Simulation summary

Q: What does DFT (PBEsol) give for Hg5Zn2Te7 (I-4m2)?
A: The single-crystal elastic constant C44 is 22.75 GPa, the Poisson's ratio (Voigt–Reuss–Hill average) is 0.338, the longitudinal acoustic velocity (polycrystalline average) is 2.971 km s⁻¹, the transverse wave speed c_T in a polycrystalline solid is 1.469 km s⁻¹ and the Debye temperature derived from elastic moduli is 153.8 K.

Q: What does r2SCAN+rVV10 give for Zn5S4Se (R3m, #160)?
A: The reciprocal of the direction-averaged inverse hole effective mass is 0.426 m0.

Task: estimate the HISS result for CdCN2 (I-42d) (+1.5% biaxial strain in the (100) plane, other dimensions held).
Answer: computed direct band gap 4.721 eV, strain-induced change in total energy 4.203 meV per atom and average in-plane normal stress (+ tensile, − compressive) 2.601 GPa

Q: What does MGGAC give for the zinc mercury telluride ZnHgTe2 (P3m1, #156)?
A: The computed direct band gap is 1.202 eV.

Q: What does r2SCANh give for the sodium yttrium indium oxide Na2YInO4 (P2/m, #10) (in the unit cell of Na2YBiO4)?
A: The computed direct band gap is 3.541 eV.

Q: What does vdW-DF3-opt2 give for MnP-type WP (Pnma, #62) (ε_biax = +1.5% in the (001) plane)?
A: The cell volume per atom is 14.8 A^3/atom.
Measurements on unstrained WP (Pnma) find a volume of 14.39 Å³/atom (diffraction).

Task: estimate the DFT (PBEsol) result for NbNi6Ga (P-6m2).
Answer: cell volume per atom 11.5 A^3/atom

Task: estimate the SevenNet-0 (machine-learned potential) result for Ag7Sn (Fm-3m) (+1.5% biaxial strain in the (111) plane).
Answer: minimum optical phonon frequency ω_min at the Γ point (imaginary modes negative) 50.20 cm⁻¹

Task: estimate the hybrid DFT (HSE06) result for CrAlGa3 (R-3m) (remark: doubtful).
Answer: near-Fermi-level density of states (DOS, window half-width ≈ 0.4 eV) 0.096 states/eV per atom

Task: estimate the DD-PBE0 result for the scandium aluminum nitride ScAl3N4 (Amm2, #38) (at p = 8 GPa).
Answer: computed band gap E_g 4.32 eV

Q: What does DFT (r2SCAN) give for Pr2Cu2GeSn (P-6m2, #187)?
A: The computed band gap E_g is 0.00 eV.

Task: estimate the r2SCAN+rVV10 result for ZrNiSi2 (Pmma) (on the lattice of ZrTiSi2).
Answer: near-Fermi-level density of states (DOS, window half-width ≈ 0.4 eV) 0.388 states/eV per atom

Task: estimate the DFT (r2SCAN) result for the scandium lanthanum bismuth oxide Sc4La3BiO12 (P1, #1) (ε_biax = +1% in the (001) plane).
Answer: minimum optical phonon frequency ω_min at the Γ point (imaginary modes negative) 33.78 cm⁻¹, average high-frequency dielectric constant 4.829 and long-wavelength index of refraction (isotropic average) 2.198

Q: What does DD-RSH-CAM give for SiSe2 (Ibam, #72) (at p = 6 GPa)?
A: The computed direct band gap is 2.781 eV.

Task: estimate the PET-OMat-S (machine-learned potential) result for Ti3Cu4 (I4/mmm) (-2% biaxial strain in the (001) plane).
Answer: cell volume per atom 13.7 A^3/atom
In the lab, unstrained Ti3Cu4 (I4/mmm) shows a volume of 13.86 Å³/atom (diffraction).

Task: estimate the PBEsol+DMFT result for the iron copper nitride FeCuN (P4/nmm, #129) (at p = 12 GPa).
Answer: largest long-lived d-shell local moment in the paramagnetic state 2.973 μ_B and largest instantaneous d-shell magnetic moment 3.231 μ_B

Task: estimate the PET-OMat-S+D3(BJ) (machine-learned potential) result for the indium gallium aluminum nitride In3GaAlN5 (Cm, #8) (remark: without LO-TO splitting).
Answer: highest optical phonon frequency at Γ 688 cm⁻¹

Task: estimate the DFT (PBEsol) result for the barium iron gold nitride Ba2FeAuN (P4/mmm, #123).
Answer: cell volume per atom 22.7 A^3/atom

Task: estimate the WC result for BC8 Si (at p = 4 GPa) (remark: without LO-TO splitting).
Answer: highest optical phonon frequency at Γ 493 cm⁻¹
Experimentally, Si (diamond cubic, Fd-3m) at ambient pressure has a highest zone-centre phonon of 520.4 cm⁻¹ (Raman spectroscopy).

Q: What does DFT (PBEsol) give for Gd3ScO (Pm-3m) (at 4.5 GPa) (remark: not the ground state)?
A: The unit-cell edge length a is 4.734 angstrom, the volumetric mass density is 8.340 g/cm3, the mean distance to the closest neighbouring atom is 2.563 angstrom, the minimum distance from O to its nearest neighbors is 2.367 angstrom, the maximum distance from O to its first-shell neighbors is 2.367 angstrom and the relative volume change is -5.686 %.

Q: What does DFT (r2SCAN) give for the lutetium yttrium aluminum oxide Lu2YAlO6 (R-3, #148) (in the unit cell of La2YAlO6)?
A: The minimum optical phonon frequency ω_min at the Γ point (imaginary modes negative) is 122.9 cm⁻¹.

Q: What does HISS+SOC give for Sb3AlN3P (P3m1)?
A: The cell volume per atom is 21.4 A^3/atom.

Task: estimate the LDA (VWN) result for MoCu2Au2 intermetallic (P-3m1, #164) (in the unit cell of MoPd2Au2).
Answer: near-Fermi-level density of states (DOS, window half-width ≈ 0.2 eV) 0.564 states/eV per atom

Task: estimate the r2SCAN+D3(BJ) result for the titanium tin platinum selenide TiSnPtSe6 (P3m1, #156) (ε_biax = +2.4% in the (0001) plane).
Answer: minimum optical phonon frequency ω_min at the Γ point (imaginary modes negative) 21.67 cm⁻¹

Q: What does LDA+U give for the strontium lithium oxide SrLi2O2 (I41/amd, #141) (remark: without LO-TO splitting)?
A: The highest optical phonon frequency at Γ is 777 cm⁻¹.

Task: estimate the DFT (r2SCAN) result for Ba2InO3Cl (P4/nmm).
Answer: computed band gap E_g 2.65 eV

Q: What does DFT (PBEsol) give for In5Al2P4As3 (R3m, #160) (ε_biax = +0.8% in the (0001) plane)?
A: The strain-induced change in total energy is 1.361 meV per atom and the average in-plane normal stress (+ tensile, − compressive) is 1.078 GPa.

Task: estimate the DFT (r2SCAN) result for Hf2NbCN2 (I4mm, #107).
Answer: volumetric mass density 11.70 g/cm3, mean distance to the closest neighbouring atom 2.230 angstrom, unit-cell edge length a 3.194 angstrom, c 13.63 angstrom and average distance from the Nb site to its 6 nearest neighbors 2.264 angstrom

Task: estimate the r2SCAN+D3(BJ) result for SnHf2S2Se4 (C2, #5).
Answer: computed band gap E_g 0.40 eV

Task: estimate the PET-OMat-S (machine-learned potential) result for BaCa3Al8 intermetallic (P3m1, #156).
Answer: cell volume per atom 22.8 A^3/atom

Q: What does TASK give for the magnesium calcium oxide Mg3CaO4 (Cmmm, #65)?
A: The computed direct band gap is 6.727 eV.

Task: estimate the DFT (r2SCAN) result for TaW3Mo4 (Pmmm) (-1.5% biaxial strain in the (100) plane) (remark: doubtful).
Answer: strain-induced change in total energy 13.28 meV per atom